Simulation summary

PBEsol+D3(BJ) run on Ga₄TeS₃ in Cm, two-dimensional crystal, number of layers: 2 finished: computed Eg (direct) = 1.054 eV
PBEsol run on MnBi₂S₄ in I4₁/amd, Fe replacing Mn, 1/4 substitution finished: total spin moment ms of the cell = 1 μ_B, largest local spin magnetic moment μ_spin = 3.926 μ_B
r2SCAN run on wolframite-type scandium tantalate in P2/c, Al replacing Sc, 1/4 substitution finished: substitution energy = 2.1 eV
B3LYP run on potassium germanium chloride in P2₁/m, In replacing Ge, 1/6 substitution finished: computed largest energy gap near the Fermi level = 2.260 eV, computed E_gap (HOMO-LUMO) = 1.711 eV, total spin moment ms of the cell = 1 μ_B, largest local spin magnetic moment μ_spin = 0.264 μ_B
r2SCAN run on (010)-oriented CaBi₂O₄ surface in Fdd2, 11.9-Å-thick slab finished: computed Eg (direct) = 2.837 eV
r2SCAN run on BeGePAs in I2₁2₁2₁, neutral P vacancy, 64-atom supercell, elemental reference states finished: formation enthalpy = 2.8 eV
HSE06+D3(BJ) run on AuCl2 in Cmce finished: computed energy gap = 0.0 eV
PBEsol run on Ga₄AlAs₂Sb₃ in Cm, neutral Ga vacancy (next to 2 As and 2 Sb), 30-atom supercell, elemental reference states finished: formation enthalpy = 2.4 eV
PBEsol run on La8Rh5Ag in I-4, Pd substituting for Rh (site 2 of 2), 1 in 10 finished: density of states within about 0.4 eV of the Fermi energy = 0.705 states/eV per atom
BEEF-vdW run on Cu3Au-type TiPt₃ finished: density of states within about 0.4 eV of the Fermi energy = 0.820 states/eV per atom
LDA run on (112̄0)-oriented copper indium sulfide surface in R3m, 5.8-Å-thick slab finished: ionization potential = 5.0 eV [measured: CuInS2 (I-42d): ionisation energy 5.05 eV]
r2SCAN run on CaAu₂Zn₂Ga₂ in R3̄m, Al replacing Zn, 1/8 substitution finished: substitution energy = -0.3 eV
HSE06 run on (110)-oriented Mn₂NiAl₃ surface in P4/mmm, 5.9-Å-thick slab (remark: doubtful: it includes the strain energy of another functional's geometry) finished: γ_surf = 1.3 J/m²
r2SCAN run on AlCu in P2₁/m finished: formation energy = -0.2 eV per atom [measured: AlCu (C2/m): formation enthalpy -9.8 kcal/mol (298 K)]
r2SCAN run on HfTi2VN4 in P4mm, neutral N vacancy (next to 1 Hf, 1 Ti and 4 V), 32-atom cell, from the pure elements (remark: doubtful: the cells may be in different spin or electronic states, so their differences needn't come from the stated change) finished: formation enthalpy = 1.9 eV
HSE06 run on (110)-oriented Sr₂In₃Bi₂ surface in C2/m, 14.2-Å-thick slab finished: work function φ = 3.2 eV
r2SCAN run on AgTlO2 in R-3m, Au substituting for Ag, 11.1% Au finished: lattice parameter a = 3.430 angstrom, lattice constant c = 19.17 angstrom, average nearest-neighbor distance at the 2-coordinate dopant site = 2.009 angstrom, per-atom volume change ΔV/V0 = 0.015 %
mBEEF run on (101̄0)-oriented NiAs-type niobium monosulfide surface, 14.1-Å-thick slab finished: density of states within about 0.2 eV of the Fermi energy = 0.599 states/eV per atom
HSE06 run on La₃Cu in Pnma, Sr replacing La (15-fold site), 1/24 substitution finished: substitution energy = 0.4 eV
LDA run on Mn₄Fe₃RuNi₄Ga₄ in P4̄3m finished: E_MAE (easy axis > 0) = 0.000 meV per atom, MAE density (easy axis if positive) = 0.000 MJ/m³, orbital moment of the most magnetic element = 0.024 μ_B, MnRuNiGa–MnFeNiGa mixing energy (F4̄3m endmembers as reference) = 0.239 meV per atom, Poisson's ratio (Voigt–Reuss–Hill average) = 0.329, longitudinal wave velocity of the polycrystalline aggregate = 6.142 km s⁻¹
SOGGA run on Pt₆CuSb in P4/mmm, Rh replacing Pt (next to 4 Cu and 8 Pt), 1/24 substitution finished: density of states within about 0.4 eV of the Fermi energy = 0.770 states/eV per atom
BEEF-vdW run on 4H-niobium diselenide in P6̄m2, Sb replacing Se (site 4 of 4), 1/24 substitution finished: density of states within about 0.4 eV of the Fermi energy = 0.783 states/eV per atom
LDA run on Sb₂AsS₂ in C2/m, In replacing Sb (3-fold site), 1/12 substitution (remark: doubtful: it includes the strain energy of another functional's geometry) finished: substitution energy = 0.4 eV
SevenNet-l3i5 (machine-learned potential) run on Ca₂CdBi₂ in Cmc2₁, In replacing Cd, 1/6 substitution finished: substitution energy = 0.1 eV
PBEsol run on Y₄Ru₃Ni, (100) slab, slab thickness ca. 7 Å, Miller indices {110} in the underlying cubic lattice, Pt substitution at the outermost Ni positions finished: ⟨dNN⟩ = 2.824 angstrom, thickness excluding van der Waals radii = 4.894 angstrom, distance from a substituted site to the nearest host atom in the film = 2.833 angstrom
HSE06 run on ZrNi₈Zn₃ in P3m1, Al replacing Zn (next to 12 Ni, 1 Zn and 3 Zr), 1/9 substitution finished: substitution energy = -0.8 eV
r²SCAN+D3(BJ) run on Ni₂SnTe₂ in P6₃/mmc finished: density of states within about 0.2 eV of the Fermi energy = 0.602 states/eV per atom
r2SCAN run on wolframite-type GaTaO4 in P2/c, Te substituting for Ga, 1 in 4 finished: computed largest energy gap near the Fermi level = 2.542 eV, computed E_gap (HOMO-LUMO) = 0.000 eV [measured: undoped GaTaO4 (P2/c): band gap 4.61 eV (powder, diffuse reflectance)]
r2SCAN run on La₂AuCu₂ in P4/mbm, Co replacing Cu, 1/12 substitution finished: density of states within about 0.4 eV of the Fermi energy = 0.710 states/eV per atom
PBE0 run on scheelite zirconium germanate finished: computed largest energy gap near the Fermi level = 6.609 eV, computed E_gap (HOMO-LUMO) = 6.609 eV
PBEsol+DMFT run on alpha-CuI₂O₆, F replacing O (site 3 of 6), 1/24 substitution finished: largest long-lived d-shell local moment in the paramagnetic state = 0.963 μ_B, highest instantaneous on-site magnetic moment of the d electrons = 0.996 μ_B
PBEsol run on (110)-oriented Pd₂InGa surface in P4/mmm, 4.3-Å-thick slab finished: work function φ = 4.6 eV